Computed values

Crystal & Symmetry & System & measured & Method & Remark & Result \\
\hline
Sc$_{7}$In$_{3}$N$_{2}$ & I4/mmm & element: Sc & - & r²SCAN+U+V & - & average linear-response Hubbard U (r2SCAN) 4.26 eV; mean linear-response V (metal–ligand, r2SCAN) 0.69 eV \\
HgTl$_{6}$ & R-3 & - & - & r2SCAN meta-GGA & - & bulk modulus K 32 GPa \\
Hf$_{2}$ZrC$_{2}$ & C2/m & - & - & r2SCAN meta-GGA & - & theoretical energy band gap 0.0 eV \\
Y3Rh4Hg & R-3m & (11-20) surface & - & r2SCAN meta-GGA & - & WF 3.7 eV \\
Sc2TeSe2 & Immm & - & - & Boltzmann equation in r²SCAN & - & ratio of coherence conductivity κ$_{c}$ to total lattice thermal conductivity κ$_{L}$ at 300 K (BTE with the r2SCAN functional) 2.11 %; κ$_{L}$,max/κ$_{L}$,min at 300 K (r2SCAN, BTE) 1.62; minimum over directions of the lattice thermal conductivity κ$_{l}$ at 300 K from r2SCAN Boltzmann transport 4.44 W m⁻¹ K⁻¹; average relative linewidth ⟨Γ/ω⟩ at 300 K from the r2SCAN phonon Boltzmann equation 2.11 %; mean κ$_{lat}$ at T = 300 K obtained by solving the phonon Boltzmann equation with r2SCAN force constants 6.10 W m⁻¹ K⁻¹ \\
L21 Co$_{2}$MnAl & - & - & Co2MnAl (alloy, Pm-3m): formation enthalpy -110.4 kJ/mol (298 K, high-temperature direct synthesis calorimetry) & r2SCAN meta-GGA & - & formation energy -0.4 eV atom⁻¹ \\
Cs$_{2}$OsO$_{5}$ & Fmm2 & - & - & r²SCAN with the gap of HSE06, with independent particles & - & film extinction coefficient at 193 nm 0.42; Re(ñ) of the film at 193 nm 1.70; film thickness required to reach an optical density of 3 at 193 nm 254 nm \\
PrCrSe3 & Pnma & (103) surface & - & r²SCAN+rVV10 & - & surface energy γ 0.9 J/m^2 \\
Li2MnPt9 & P4/mmm & - & - & Meep, on r²SCAN & - & extinction ratio of the wire-grid polariser at a wavelength of 248 nm 17.7 dB; 248 nm transmittance as a wire-grid polarizer 45 % \\
indium antimonate & P2/c & without spin polarization & - & r2SCAN meta-GGA & - & cell volume per atom 12 Å³ per atom \\
Sm-type elemental lithium(0001) & - & - & Li (Im-3m): work function 2.93 eV (polycrystal, field emission) & r²SCAN+rVV10 & - & WF 3.3 eV \\
CuIn3P2S2 & P-4m2 & temperature: 300, mass of: S, mass: 127.6 & - & Boltzmann equation in r²SCAN, with S's mass set to 127.6 & - & average lattice thermal conductivity at 300 K (BTE, r2SCAN) with the atomic mass of one element changed 5.89 W m⁻¹ K⁻¹; lattice thermal conductivity along the most conductive direction at 300 K (BTE, r2SCAN, atomic mass of one element changed) 6.72 W m⁻¹ K⁻¹; r2SCAN BTE phonon thermal conductivity κ$_{ph}$ in the direction of poorest heat conduction at 300 K, with one element assigned a different mass 4.21 W m⁻¹ K⁻¹; ratio of κ$_{ph}$ along the most conductive direction to that along the least conductive at 300 K with one element assigned a different mass (Boltzmann transport, r²SCAN meta-GGA) 1.60; κ$_{lat}$ (avg., isotopically pure, 300 K, r2SCAN-BTE, mass of one element modified) 5.91 W m⁻¹ K⁻¹; r²SCAN BTE mode-averaged phonon linewidth normalized by frequency at 300 K with mass substitution on one element 1.96 % \\
arsenopyrite-type RuSbTe & P2$_{1}$/c & - & - & r2SCAN meta-GGA & - & κ$_{L}$ along the highest-κ direction at 300 K (r2SCAN, BTE) 18.38 W m⁻¹ K⁻¹ \\
Ag$_{6}$OsCl$_{12}$ & R-3 & - & - & r²SCAN+rVV10 & - & bulk modulus K 36 GPa \\
CdZn$_{2}$Se$_{3}$ & Cc & - & - & r²SCAN+rVV10 & - & ρ 5.47 g/cm³; energy relative to competing phases 6 meV atom⁻¹; cohesive energy 2.91 eV atom⁻¹ \\
CuAl$_{3}$As$_{2}$Se$_{2}$ & P-4m2 & - & - & r²SCAN+rVV10 & - & ρ 4.26 g/cm³; energy relative to competing phases 10 meV atom⁻¹; cohesive energy 4.02 eV atom⁻¹ \\
Y$_{3}$RuAl$_{3}$Si$_{2}$(11-20) & P-62m & - & - & r2SCAN meta-GGA & - & surface energy γ 1.4 J/m^2 \\
CuZnGaSe$_{3}$ & Cm & - & - & HSE06 hybrid DFT & - & theoretical energy band gap 1.2 eV \\
Mg$_{4}$TiN$_{4}$(10-1) & P-1 & - & - & r2SCAN meta-GGA & - & ionization energy 4.2 eV \\
Na$_{3}$MoO$_{4}$ & Pmn2$_{1}$ & - & - & r²SCAN+U & - & phonon mean free path at 50% cumulative lattice thermal conductivity at 300 K (BTE, r2SCAN+U) 13.9 nm; r2SCAN+U BTE 4ph share of heat-carrying phonon scattering at T = 300 K 21.3 % \\
chalcopyrite BeGeAs$_{2}$ & - & - & - & r²SCAN+rVV10 & - & ρ 4.90 g/cm³; energy relative to competing phases -66 meV atom⁻¹; cohesive energy 3.76 eV atom⁻¹ \\
Ca$_{4}$SiN$_{4}$(110) & P2$_{1}$/c & - & - & r2SCAN meta-GGA & - & surface energy γ 1.2 J/m^2 \\
MnGe$_{2}$Se$_{4}$ & Pnma & temperature: 300 & - & r2SCAN meta-GGA & without scattering by spins & κ$_{L}$ along the highest-κ direction at 300 K (r2SCAN, BTE) 0.74 W m⁻¹ K⁻¹; mean κ$_{lat}$ at 300 K with no phonon–isotope scattering (r2SCAN phonon BTE) 0.64 W m⁻¹ K⁻¹; κ$_{lat}$ along the a axis at 300 K from the phonon Boltzmann equation in r2SCAN 0.49 W m⁻¹ K⁻¹; lattice thermal cond. κ$_{latt}$ ∥ b (T = 300 K, r2SCAN, Boltzmann eq.) 0.65 W m⁻¹ K⁻¹; lattice thermal conductivity along [001] at 300 K obtained by solving the BTE with r2SCAN force constants 0.74 W m⁻¹ K⁻¹ \\
CuAlGeTe4 & I-4 & - & - & r2SCAN meta-GGA & - & cell volume per atom 30 Å³ per atom \\
manganese(II) aluminate spinel & - & - & density 4.04 g/cm³ (spinel, X-ray density) & r²SCAN+rVV10 & - & ρ 4.20 g/cm³; energy relative to competing phases -23 meV atom⁻¹; cohesive energy 6.17 eV atom⁻¹ \\
InTi$_{4}$N$_{3}$ & P6$_{3}$/mmc & - & - & r2SCAN meta-GGA & - & ρ 6.12 g/cm³; energy relative to competing phases -14 meV atom⁻¹; cohesive energy 6.03 eV atom⁻¹; DOS(E$_{F}$) 0.23 per eV per atom \\
ScZrN$_{2}$ & R-3m & - & - & r2SCAN meta-GGA & - & ρ 5.82 g/cm³; energy relative to competing phases 11 meV atom⁻¹; cohesive energy 6.92 eV atom⁻¹; DOS(E$_{F}$) 0.24 per eV per atom \\
Cs$_{3}$OsO$_{4}$ & Pnma & - & - & Meep, on r²SCAN with the gap of HSE06 & - & dense-line contrast of the mask 99.5 %; mask-induced best-focus difference between two pitches 6.2 nm \\
ScAlB$_{3}$ & Cmcm & - & - & r2SCAN meta-GGA & - & proportion of the positive part of the thermal expansion coefficient α at 300 K cancelled by phonons with Grüneisen parameter γ < 0, from the r2SCAN functional 0.00 %; mean linear thermal expansion coefficient at 300 K within the full quasi-harmonic approximation (r2SCAN) 7.6 ppm/°C; mean (∂P/∂T)_V (300–1000 K, r2SCAN) 5.19 MPa/K \\
LaMoO$_{4}$ & C2/c & - & - & r²SCAN+rVV10 & - & net spin moment 0.0 Bohr magnetons per atom \\
U$_{2}$Ru$_{3}$P & R-3m & - & - & r2SCAN meta-GGA & - & cell volume per atom 16 Å³ per atom \\
Sc2SiS & Cmcm & - & - & r²SCAN+rVV10 & - & formation energy -1.5 eV atom⁻¹ \\